Calculated properties

According to PET-OMAD-S (machine-learned potential), CaCdZnO₃ [P2₁/m] has a V/N of 12 Å^3/atom.

According to DFT (LDA), Ga₄TeSeS₂ [Cm] has a V/N of 24 Å^3/atom.

At the DFT (r2SCAN) level, Sr₂CuO₂I [R3̄m] shows a V/N of 24 Å^3/atom.

At the PET-OMAD-S (machine-learned potential) level, Ga4AlP5 [I-4] shows a V/N of 20 Å^3/atom.

At the DFT (LDA) level, Lu2InGaN4 [Amm2] shows a V/N of 14 Å^3/atom.

According to DFT (LDA), KGaO₂ [P6₃/mmc] has a V/N of 12 Å^3/atom. Experiment gives KGaO2 (Pbca) a volume of 15.07 Å³/atom (diffraction).

According to DFT-PBEsol, CsKPdI₄ [Pmmm] has a V/N of 45 Å^3/atom.

According to hybrid DFT (HSE06), AuCoP [P4/nmm] has a V/N of 14 Å^3/atom.

According to hybrid DFT (HSE06), Mg₃Pt₂Au [P4/mmm] ((110) in-plane biaxial strain of -0.75%) has a V/N of 16 Å^3/atom.

According to DFT (r2SCAN), Ti₆Ga₂C [P4/mmm] (uniaxial strain ε = +1% along [001]) has a V/N of 15 Å^3/atom.

At the DFT (r2SCAN) level, Ba₃Sr₃As₂PBr₃ [Cm] shows a V/N of 36 Å^3/atom.

According to r2SCAN+SOC, AgAuSn₄ [P4/mmm] has a V/N of 25 Å^3/atom.